DFT results

crystal, space group, case, theory, remark, result, measured
AuGaGeTe4, I-4, -, HSE06@PBE, -, calculated band gap 0.8 eV, -
Li5PCl2, P2/m, -, MACE-MPA-0 (machine-learned potential), -, compression modulus 27 GPa, -
Si7C, "P-43m, #215", -, r2SCAN, -, atomic volume 17 Å³ per atom, -
Fe2Mn, I4/mmm, -, PBEsol, doubtful, net magnetization 0.7 μB/atom, -
NiSnO2Cl2, Pmm2, "sheet, 1 layer", rev-vdW-DF2, -, nearest-neighbor distance averaged over all atoms 2.184 Å; out-of-plane distance between the outermost atoms 5.266 Å; unit cell dimension a 3.394 Å; b 4.019 Å, -
Si2GeSn, P3m1, -, PBEsol, -, unit cell dimension a 4.066 Å; cell parameter along the c axis 6.725 Å, -
GaTaC2, "R3m, #160", "neutral gallium on the tantalum site (GaTa), 28-atom simulation cell", rSCAN, "doubtful: the moment doesn't fit the electron count, so bands are partly filled on this k-mesh", total spin moment ms of the cell 1.254 Bohr magnetons; max. atomic spin moment ms 0.152 Bohr magnetons, -
B4 MgO, -, "(10-10) facet, 14.3-Å-thick slab", r2SCAN+rVV10, -, calculated lowest direct band-gap energy E_dir 3.590 eV, bulk MgO (Fm-3m): band gap 7.77 eV (reflectance)
CuZnSTe, "R3m, #160", "(11-20) facet, 7.6-Å-thick slab", r2SCAN, -, E_surf 0.4 J m-2, -
C40 TaSi2, P6422, "(0001) surface, 6.6 Å film", PET-OMAD-S (machine-learned potential), -, E_surf 2.3 J m-2, -
RbLaO2, "R-3m, #166", "(11-20) facet, 3.8-Å-thick slab", SevenNet-0 (machine-learned potential), -, E_surf 0.5 J m-2, -
chalcopyrite ZnSnP2, I-42d, "(110) surface, 4.0 Å film", HSE06@PBE, -, EA 4.0 eV, "ZnSnP2 (chalcopyrite, I-42d): electron affinity 4.25 eV"